Computed values

Calculations on zinc telluride (P6₃/mmc) (initially P63/mmc) with DFT (r2SCAN) (remark: doubtful: it relaxed to a cell whose proportions differ from the given one's by over 8%) yield a computed band gap Eg of 0.31 eV. Experiment gives ZnTe (sphalerite, F-43m) a band gap of 2.25 eV (at Γ).
Calculations on ZrV4Se10 (P-3m1) with hybrid DFT (HSE06) yield a computed band gap Eg of 0.00 eV.
Calculations on BaNi4InO7 (F-43m) (spins up-up-down-down) with WC yield a computed band gap Eg of 0.00 eV.
With HSE12, we obtain for Bi2Te3 (Fdd2) a computed band gap Eg of 0.73 eV. Experiment gives Bi2Te3 (rhombohedral tetradymite, R-3m) a band gap of 0.17 eV.
With DFT (PBEsol), we obtain for wurtzite magnesium telluride a computed band gap Eg of 2.39 eV. In experiments on it, the band gap is 3.49 eV (β, wurtzite, direct).
With hybrid DFT (HSE06), we obtain for Ba₂SbSiAs (P2₁/m) a computed band gap Eg of 0.00 eV.
Calculations on Ge4Sn4S2Te5Se (P2/m) (-1.5% biaxial strain in the (001) plane) with hybrid DFT (HSE06) yield a computed band gap Eg of 0.00 eV.
With DFT (r2SCAN), we obtain for Yb2AgAuIn4 (Amm2) (-1.5% uniaxial strain along [010]) a computed band gap Eg of 0.00 eV.
Calculations on CoRuCu₁₆ (C2/m) with hybrid DFT (HSE06) yield a computed band gap Eg of 0.00 eV.
With DFT (PBEsol), we obtain for Co3Cu3C2 (R32) a computed band gap Eg of 0.00 eV.
With GW (G₀W₀@r2SCAN), we obtain for Pb7SnS6Se2 (C2/m) (-1.5% biaxial strain in the (100) plane, other dimensions held) a computed band gap Eg of 0.28 eV.
Calculations on copper indium ditelluride (Pmn2₁) ((001) in-plane biaxial strain of +3%, no out-of-plane cell relaxation) with hybrid DFT (HSE06) yield a computed band gap Eg of 0.33 eV. As measured, unstrained CuInTe2 (I-42d) has a band gap of 0.95 eV.
Calculations on AuTlI₄ (C2/m) (under an applied pressure of 0.5 GPa) with HSEsol yield a computed band gap Eg of 0.90 eV.
Calculations on In2ScB2N5 (R3m) (on the lattice of In2GaB2N5) with LAK yield a computed band gap Eg of 1.73 eV.
Calculations on CaTiIrAl (P4/nmm) ((110) in-plane biaxial strain of -1.5%, no out-of-plane cell relaxation) with DFT (LDA) yield a computed band gap Eg of 0.00 eV.
Calculations on MgSnBi2 (P4/mmm) (on the lattice of CdSnBi2) with DFT (PBEsol) yield a computed band gap Eg of 0.00 eV.